First-principles data

Formula, Space group, System, Theory, Remark, IP [eV], lab value
MoSe2, -, sheet, SCAN, -, 5.50, -
(100)-oriented θ-Al2O3 surface, -, d_slab = 22.7 Å, PBE+D3(BJ), -, 6.68, -
(10-10)-oriented trigonal Zn3SnMg2S3Se3 surface, No. 157, d_slab = 18.1 Å, r2SCAN meta-GGA, -, 4.98, -
rutile TiO2, P42/mnm, "(110) surface, 9.7 Å film", r2SCAN meta-GGA, -, 7.70, ionisation energy = 8.2 eV ((110) face)
PaSb2, -, "thin film exposing the (100) face, roughly 9 angstroms thick", DFT (PBEsol), -, 4.35, -
(010)-oriented monoclinic ordered In0.5Ga0.5AlS3 surface, No. 8, d_slab = 7.4 Å, DFT (PBE), -, 5.21, -
GeO2, -, "thin film exposing the (001) face, roughly 7 angstroms thick", HSE06@PBE, -, 8.49, -
monoclinic ordered SnS1.25Se0.75, No. 6, "two-dimensional (2D) nanosheet, 1 monolayer", HSE06 hybrid DFT, doubtful, 6.66, -